Calculations on a film, in (111) orientation, of Fr2PtI6 (~13 Å thick, indexed on the ordered crystal's axes, outermost Fr replaced by Cs) with HSE12 yield a valence band maximum below the vacuum level of 6.25 eV.
With DFT-LDA, we obtain for the Pt_Ir defect in Ca2IrInN (P4/mmm, tetragonal) (1/6 substitution) (remark: doubtful: it includes the strain energy of another functional's geometry) a ΔE_sub of 0.01 eV.
With PET-OMat-S+D3(BJ) (machine-learned potential), we obtain for the Cu_Te (q = 0) defect in a sheet of Cu2TeCl6 (relative to the pure elements, supercell of 36 atoms) a formation energy E_f of 0.59 eV.
With r²SCAN, we obtain for the Ir_Sc (q = 0) defect in Sc6IrO12 (R-3, rhombohedral) (38-atom supercell) a total spin moment per cell of 6 μ_B and a maximum local spin moment of 1.058 μ_B.
With PET-OMat-S (machine-learned potential), we obtain for the (001) surface of rock-salt ThC (Fm-3m) (13.2 Å film) a specific surface energy of 0.77 J/m2.
With vdW-DF2, we obtain for Hf6CO2 (P-31m, trigonal) a cell volume per atom of 16.5 Å3/atom.
With r2SCAN+SOC, we obtain for a neutral B interstitial in NbMo3As6 (Cm) (30-atom cell) a D(E) averaged from about 0.4 eV below to about 0.4 eV above EF of 0.397 states/eV per atom.
Calculations on the As_Al defect in hexagonal close-packed aluminium (1/36 substitution) with GGA-PBEsol yield a D(E) averaged from about 0.4 eV below to about 0.4 eV above EF of 0.424 states/eV per atom.
Calculations on Sc5Si2Te (Fmmm, orthorhombic) with HSE yield a D(E) averaged from about 0.4 eV below to about 0.4 eV above EF of 0.897 states/eV per atom.
Calculations on Tl2SnF2BrCl3 (C2, monoclinic) with rev-vdW-DF2 yield a cell volume per atom of 25.6 Å3/atom.
Calculations on BN (F-43m) with GGA-PBEsol yield a median of the optical transition energies of 12.12 eV.
Calculations on Ru2CoCuAl2(101) (P4/mmm, tetragonal) (8.3 Å slab) with optB86b-vdW (remark: doubtful: it includes the strain energy of another functional's geometry) yield a specific surface energy of 2.64 J/m2.
With PET-OMat-S+D3(BJ) (machine-learned potential), we obtain for the Sb_Zn defect (3-fold site) in CdZnSiO4 (Cm, monoclinic) (1/4 substitution) a ΔE_sub of 1.30 eV.
With HSE, we obtain for La2Pd4As3Te (P-4m2, tetragonal) a formation enthalpy of -1.07 eV atom⁻¹.
With MS1, we obtain for the Ti_Ag defect in AgAlS2 (silver thioaluminate) (P3m1, trigonal) (1/9 substitution) a total spin moment per cell of 3.001 μ_B and a maximum local spin moment of 1.801 μ_B.
Calculations on the (010) surface of Ge3Si (Pmc21) (6.9 Å film, hydrogen-capped) with r²SCAN yield an electron affinity of 3.36 eV.
With HSE, we obtain for the Va_F (q = 0) defect (site 2 of 2) in RbH4VO2F4 (C2/c, monoclinic) (24-atom supercell) (remark: doubtful) a calculated widest DOS gap near the Fermi level EF of 2.432 eV.
Calculations on the (010) surface of Cd2ZnSeTe2 (Cm) (6.6 Å film) with GGA-PBEsol yield an electron affinity of 3.78 eV.
With GGA-PBEsol, we obtain for the (110) surface of Fe2CoNi4 (I4/mmm) (8.7 Å film) a D(E) averaged from about 0.2 eV below to about 0.2 eV above EF of 1.346 states/eV per atom, a spin polarization near EF of -62.55 % and a maximum local spin moment of 2.932 μ_B.
With GGA-PBEsol, we obtain for Ge substituting for As (next to 6 Zr) in HfZr3Sb2As2 (P3m1) (1 in 8) a ΔE_sub of 0.85 eV.
With HSE, we obtain for Ag3Te2(101) (P-42_1m, tetragonal) (8.3 Å slab) a calculated band gap of 0.00 eV.
With r²SCAN, we obtain for the In_Rh defect (site 1 of 2) in NbRh (Pmma, orthorhombic) (1/12 substitution) a unit-cell edge length a of 13.76 angstrom, a cell length b of 2.842 angstrom, a length of lattice vector c of 4.872 angstrom, a mean distance between the dopant and its 12 nearest neighbours of 2.859 angstrom and an atomic volume change ΔΩ/Ω0 of 1.536 %.
Measurements on Co3PdN (Pm-3m) find an ordered moment of 1.2 μB (film, for Co, magnetometry). With GGA-PBEsol, we obtain for Co3PdN (Pm-3m, cubic) a D(E) averaged from about 0.4 eV below to about 0.4 eV above EF of 1.096 states/eV per atom, a spin polarization near EF of -57.08 % and a maximum local spin moment of 1.486 μ_B.
Calculations on Ba3Sr2Pd(100) (Immm, orthorhombic) (8.7 Å slab) with r2SCAN+SOC (remark: doubtful: it includes the strain energy of another functional's geometry) yield a specific surface energy of 0.44 J/m2.